We ran TASK on Ge6SnSi3C6 (Pm) (-1% biaxial strain in the (001) plane) (remark: doubtful) and found that its hole mass (harmonic mean over directions) is 0.457 m_e.

We ran DFT-PBEsol on ordered Sr0.2Ca0.8Ag (No. 123) (-0.5% biaxial strain in the (001) plane) and found that its volume is 24.8 Å³/atom.

We ran DFT-HSE06 on CoRhNiAg (Cmm2) and found that its magnetic moment is 0.93 μB/atom.

We ran DFT-HSE06 on Ta5Mn4Ir (P4/mmm) and found that its formation energy is 0.20 eV/atom.

We ran DFT-PBEsol on MgPd5Al4 (P4/mmm) (-1% biaxial strain in the (100) plane) and found that its density of states within about 0.2 eV of the Fermi level is 0.341 states/eV per atom and its mean in-plane stress, positive in tension is -1.375 GPa.

When PbMgS2 (R-3m) (at 1.5 GPa) is calculated with PBEsol+D3(BJ), the calculated band gap is 0.66 eV.

We ran PET-OMAD-S (machine-learned potential) on ScSnN2 (No. 123) and found that its shear modulus (Hill average) is 92.33 GPa, its Young's modulus (Hill average) is 234.0 GPa, its elastic constant C11 is 329.6 GPa, its elastic constant C12 is 76.83 GPa, its elastic constant C13 is 106.6 GPa and its elastic constant C33 is 270.0 GPa.

When Hf4AlC2As (No. 187) is calculated with PET-OMat-S (machine-learned potential), the shear modulus (Hill average) is 95.78 GPa, the Young's modulus (Hill average) is 236.5 GPa, the elastic constant C11 is 260.2 GPa, the elastic constant C12 is 81.33 GPa, the elastic constant C13 is 94.86 GPa and the elastic constant C33 is 274.3 GPa.

When InGaP2 (P3m1) (-4.5% biaxial strain in the (0001) plane) is calculated with PET-OMAD-S (machine-learned potential), the volume is 21.3 Å³/atom.

We ran PET-OMat-S (machine-learned potential) on Au6NiBi (P4/mmm) and found that its lowest optical phonon at the zone centre (negative if imaginary) is 13.85 cm⁻¹.

We ran DFT-r2SCAN on Nb3Cr (P63/mmc) and found that its formation energy is 0.20 eV/atom.

When HfZr2Pt2NiAl3 (No. 44) is calculated with HSE12s, the calculated band gap is 0.00 eV.

We ran SevenNet-l3i5 (machine-learned potential) on BaCaRuInO6 (No. 216) (remark: not the ground state) and found that its volume is 13.8 Å³/atom.

When Y2CuAgSe4 (No. 6) (+1.2% biaxial strain in the (001) plane) is calculated with DFT-PBEsol, the hole mass (harmonic mean over directions) is 0.372 m_e, the energy relative to the unstrained cell is 2.170 meV/atom and the mean in-plane stress, positive in tension is 1.263 GPa.

We ran DFT (LDA) on AuNi4In (P-6m2) and found that its calculated band gap is 0.00 eV.

We ran r2SCAN+rVV10 on B2 IrAl (No. 221) (-0.75% biaxial strain in the (111) plane) and found that its volume is 13.2 Å³/atom.

When NiAl5 (No. 164) is calculated with EAM (force field), the shear modulus (Hill average) is 30.26 GPa, the Young's modulus (Hill average) is 80.18 GPa, the elastic constant C11 is 139.9 GPa, the elastic constant C12 is 66.89 GPa, the elastic constant C13 is 53.50 GPa and the elastic constant C33 is 86.04 GPa.

When USbSe (No. 129) is calculated with DFT-PBEsol, the density is 10.28 g/cm³, the mean distance to the nearest neighbour is 2.882 Å, the lattice constant a is 4.098 Å, the lattice constant c is 8.440 Å and the mean distance from the Se site to its 5 nearest neighbours is 2.934 Å. Experimentally, USbSe (P4/nmm) has a = 4.173, c = 8.681 Å (diffraction).

When AgCu2MnSe4 (No. 39) is calculated with DFT-r2SCAN, the density is 5.630 g/cm³, the mean distance to the nearest neighbour is 2.405 Å, the lattice constant a is 8.011 Å, the lattice constant b is 7.883 Å and the lattice constant c is 11.32 Å.

When Ga6As5Sb (No. 6) is calculated with DFT-HSE06, the calculated smallest direct gap is 0.818 eV and the median energy of the optical transitions is 4.518 eV.

We ran optB88-vdW on LaCo2P (No. 65) (no spin) (remark: doubtful: it includes the strain energy of another functional's geometry) and found that its energy relative to the ferromagnetic start is 1.89 meV per Co atom.

We ran TASK on GaB2N2As (No. 42) and found that its electron effective mass is 0.36 m_e.

We ran r2SCAN+SOC on B2 MnPd (Pm-3m) (-2% biaxial strain in the (111) plane) (remark: not the ground state) and found that its density of states within about 0.2 eV of the Fermi level is 0.499 states/eV per atom, its largest spin moment on one atom is 4.075 μB and its largest orbital moment on one atom, in size is 0.025 μB. In experiments on unstrained MnPd (CuAuI type, P4/mmm), the ordered moment is 4.4 μB (for Mn, 298 K, neutron diffraction).

When Pb2Cd2S3Se (No. 25) is calculated with SCAN, the onset of strong absorption (10 per μm) is 2.331 eV, the reflectance at 589 nm is 27.67 %, the refractive index at 589 nm is 3.198, the extinction coefficient at 589 nm is 0.247, the refractive index at 193 nm is 1.441 and the extinction coefficient at 193 nm is 1.814.